Simulation summary

[r2SCAN+rVV10] nickel palladium platinum germanide (NiPdPt6Ge4) (space group Pm, #6): volume = 15.1 Å³/atom
[r²SCAN] Al3CuCoRhHf3 (space group P-6, #174): volume = 15.9 Å³/atom
[HSE] HfTlS2Cl (space group P21/m, #11): volume = 27.2 Å³/atom
[LDA] sodium cadmium arsenide (NaCdAs) (space group F-43m, #216): volume = 22.0 Å³/atom [lab value: NaCdAs (Pnma): volume 22.71 Å³/atom (diffraction)]
[r²SCAN] osmium arsenide (Os3As2) (space group P-3m1, #164): volume = 15.5 Å³/atom
[r²SCAN] Cu2NiO3 (space group Pmmn) (remark: not the ground state): volume = 9.8 Å³/atom
[BEEF-vdW] Nb2CoIr5 intermetallic (space group I4/mmm, #139): volume = 14.8 Å³/atom
[PET-OMat-S (machine-learned potential)] barium indium germanide (BaInGe) (space group P3m1, #156): volume = 32.7 Å³/atom